Simulation summary

With rev-vdW-DF2, we obtain for Bi$_2$FeAlO$_6$ (space group Pmm2) (+2% biaxial strain in the (001) plane, other dimensions held) (remark: not the ground state) an avg. NN distance r$_{NN}$ of 1.961 Å, a minimum first-shell coordination distance d$_{min}$ of Bi of 2.331 Å and a maximum distance from Bi to its first-shell neighbors of 2.336 Å. Calculations on CrFeAl2Ge2 (space group P-4m2) (+3% biaxial strain in the (100) plane, other dimensions held) with DFT-PBEsol yield an avg. NN distance r$_{NN}$ of 2.538 Å, a minimum first-shell coordination distance d$_{min}$ of Al of 2.587 Å and a maximum distance from Al to its first-shell neighbors of 2.797 Å. Calculations on Hf$_3$NbC$_4$ (space group Pm$\bar{3}$m) (on the lattice of Ta3NbC4) with DFT-PBE yield an avg. NN distance r$_{NN}$ of 2.239 Å and a ⟨d⟩ from the Hf site to its 6 NNs of 2.239 Å. With DFT-PBEsol, we obtain for CdAg (space group P$\bar{6}$m2) (on the lattice of CdZn) an avg. NN distance r$_{NN}$ of 2.858 Å and a ⟨d⟩ from the Ag site to its 12 NNs of 2.939 Å. With DFT-PBEsol, we obtain for ZrTiSi$_2$ (space group Pmn2$_1$) (+1% biaxial strain in the (001) plane, other dimensions held) an avg. NN distance r$_{NN}$ of 2.543 Å, a minimum first-shell coordination distance d$_{min}$ of Si of 2.446 Å and a maximum distance from Si to its first-shell neighbors of 2.935 Å. With DFT-PBE, we obtain for Pt$_3$NiSi$_4$ (space group Pmc2$_1$) (+1.5% biaxial strain in the (001) plane, other dimensions held) an avg. NN distance r$_{NN}$ of 2.408 Å, a minimum first-shell coordination distance d$_{min}$ of Ni of 2.385 Å and a maximum distance from Ni to its first-shell neighbors of 2.954 Å. Calculations on BaPbSn$_2$O$_6$ (space group I4mm) (on the lattice of BaPbTi2O6) with DFT-PBEsol yield an avg. NN distance r$_{NN}$ of 2.118 Å and a ⟨d⟩ from the Sn site to its 5 NNs of 1.976 Å. With rev-vdW-DF2, we obtain for TaWTe$_4$ (space group P$\bar{6}$m2) (+0.75% shear strain between [1-100] and [0001]) an avg. NN distance r$_{NN}$ of 2.769 Å, a minimum first-shell coordination distance d$_{min}$ of Ta of 2.790 Å and a maximum distance from Ta to its first-shell neighbors of 2.793 Å. With DFT (LDA), we obtain for ScInAlN3 (space group C2/m) (-3.6% biaxial strain in the (100) plane, other dimensions held) an avg. NN distance r$_{NN}$ of 2.084 Å, a minimum first-shell coordination distance d$_{min}$ of N of 2.014 Å and a maximum distance from N to its first-shell neighbors of 2.366 Å. Calculations on K$_2$Na$_2$OI$_2$ (space group I4/mmm) (+5.4% shear strain between [100] and [001]) with DFT-r2SCAN yield an avg. NN distance r$_{NN}$ of 2.599 Å, a minimum first-shell coordination distance d$_{min}$ of Na of 2.220 Å and a maximum distance from Na to its first-shell neighbors of 2.220 Å. With DFT-PBEsol, we obtain for Ca2PbSn5 (space group Pmmm) (+4.5% shear strain between [100] and [001]) an avg. NN distance r$_{NN}$ of 3.255 Å, a minimum first-shell coordination distance d$_{min}$ of Sn of 3.242 Å and a maximum distance from Sn to its first-shell neighbors of 3.453 Å. Calculations on YBiV2O8 (space group I-4m2) (+3% biaxial strain in the (110) plane, other dimensions held) with DFT-PBEsol yield an avg. NN distance r$_{NN}$ of 1.840 Å, a minimum first-shell coordination distance d$_{min}$ of V of 1.726 Å and a maximum distance from V to its first-shell neighbors of 1.732 Å. With DFT-PBEsol, we obtain for ScNbGa$_4$ (space group F222) (remark: doubtful) an avg. NN distance r$_{NN}$ of 2.653 Å. Calculations on HfZr$_3$C$_4$ (space group Pm$\bar{3}$m) (+2.4% biaxial strain in the (110) plane, other dimensions held) with DFT-PBEsol yield an avg. NN distance r$_{NN}$ of 2.355 Å, a minimum first-shell coordination distance d$_{min}$ of C of 2.355 Å and a maximum distance from C to its first-shell neighbors of 2.383 Å. With DFT-PBEsol, we obtain for Ga$_2$PAs (space group P3m1) (on the lattice of Al2PAs) an avg. NN distance r$_{NN}$ of 2.393 Å and a ⟨d⟩ from the Ga site to its 4 NNs of 2.414 Å. With rev-vdW-DF2, we obtain for Ge2BiSbTe5 (space group P3m1) (on the lattice of Ge2VSbTe5) an avg. NN distance r$_{NN}$ of 2.945 Å and a ⟨d⟩ from the Bi site to its 6 NNs of 3.102 Å. Calculations on CoAgAl$_2$ (space group P3m1) (on the lattice of CoCuAl2) with DFT-PBEsol yield an avg. NN distance r$_{NN}$ of 2.500 Å and a ⟨d⟩ from the Ag site to its 12 NNs of 2.708 Å. Calculations on ScGe$_2$NbO$_8$ (space group I$\bar{4}$) (+2% uniaxial strain along [001], other dimensions held) with DFT-PBEsol yield an avg. NN distance r$_{NN}$ of 1.834 Å, a minimum first-shell coordination distance d$_{min}$ of Nb of 2.016 Å and a maximum distance from Nb to its first-shell neighbors of 2.236 Å. With DFT-PBE, we obtain for HgSnCO (space group R3m) (+5.4% shear strain between [1-100] and [0001]) an avg. NN distance r$_{NN}$ of 2.105 Å and a minimum first-shell coordination distance d$_{min}$ of Hg of 2.178 Å. Calculations on MgO (space group Fm-3m) (+2.4% biaxial strain in the (001) plane, other dimensions held) with DFT-PBEsol yield an avg. NN distance r$_{NN}$ of 2.105 Å, a minimum first-shell coordination distance d$_{min}$ of O of 2.105 Å and a maximum distance from O to its first-shell neighbors of 2.155 Å. With DFT-PBEsol, we obtain for HfNbTi2O8 (space group Cmm2) (+4.5% shear strain between [100] and [001]) an avg. NN distance r$_{NN}$ of 1.973 Å, a minimum first-shell coordination distance d$_{min}$ of Hf of 2.042 Å and a maximum distance from Hf to its first-shell neighbors of 2.092 Å. With DFT-r2SCAN, we obtain for VFeSb (space group F$\bar{4}$3m) (on the lattice of NbFeSb) (remark: doubtful) an avg. NN distance r$_{NN}$ of 2.565 Å and a ⟨d⟩ from the V site to its 4 NNs of 2.565 Å. With DFT (LDA), we obtain for cubic BaTiO$_3$ (+1.8% shear strain between [110] and [001]) an avg. NN distance r$_{NN}$ of 2.133 Å, a minimum first-shell coordination distance d$_{min}$ of O of 1.973 Å and a maximum distance from O to its first-shell neighbors of 1.973 Å. With PBE+D3(BJ), we obtain for Re$_2$Se$_3$Te (space group P3m1) (on the lattice of W2Se3Te) an avg. NN distance r$_{NN}$ of 2.552 Å and a ⟨d⟩ from the Re site to its 6 NNs of 2.576 Å. With DFT-PBEsol, we obtain for rutile TeO$_2$ an avg. NN distance r$_{NN}$ of 2.156 Å, an a of 5.047 Å, a unit cell dimension c of 3.388 Å and a shortest Te nearest-neighbor distance of 2.156 Å. Experiment gives TeO2 (P42/mnm) a = 4.799, c = 3.778 Å (diffraction). Calculations on a 2D form of NiI$_2$ with DFT-PBE yield an avg. NN distance r$_{NN}$ of 2.742 Å, a thickness t measured between outermost atomic centres of 3.016 Å, an a of 3.966 Å and a ⟨d⟩ from the Ni site to its 4 NNs of 2.742 Å. Calculations on 14H-SiC (space group P3m1) (+1.6% uniaxial strain along [1-100], other dimensions held) with DFT-r2SCAN yield an avg. NN distance r$_{NN}$ of 1.892 Å, a minimum first-shell coordination distance d$_{min}$ of C of 1.890 Å and a maximum distance from C to its first-shell neighbors of 1.906 Å. With r2SCAN+D3(BJ), we obtain for TiMoS4 (space group P-6m2) (+3% biaxial strain in the (0001) plane, other dimensions held) an avg. NN distance r$_{NN}$ of 2.442 Å, a minimum first-shell coordination distance d$_{min}$ of Ti of 2.439 Å and a maximum distance from Ti to its first-shell neighbors of 2.439 Å. Calculations on L12 PdPt$_3$ (+2.4% shear strain between [110] and [001]) with DFT-PBE yield an avg. NN distance r$_{NN}$ of 2.775 Å, a minimum first-shell coordination distance d$_{min}$ of Pt of 2.775 Å and a maximum distance from Pt to its first-shell neighbors of 2.822 Å. Calculations on beta-NiZn (space group Pm$\bar{3}$m) (-3.6% uniaxial strain along [001], other dimensions held) with DFT-PBE yield an avg. NN distance r$_{NN}$ of 2.470 Å, a minimum first-shell coordination distance d$_{min}$ of Ni of 2.470 Å and a maximum distance from Ni to its first-shell neighbors of 2.470 Å. Calculations on fluorite-type CoSi2 (space group Fm-3m) (-4.5% biaxial strain in the (001) plane, other dimensions held) with DFT-PBEsol yield an avg. NN distance r$_{NN}$ of 2.238 Å, a minimum first-shell coordination distance d$_{min}$ of Co of 2.238 Å and a maximum distance from Co to its first-shell neighbors of 2.238 Å. With DFT-PBEsol, we obtain for GaAlPSb (space group R3m) (on the lattice of GaAlAsSb) an avg. NN distance r$_{NN}$ of 2.487 Å and a ⟨d⟩ from the P site to its 4 NNs of 2.492 Å.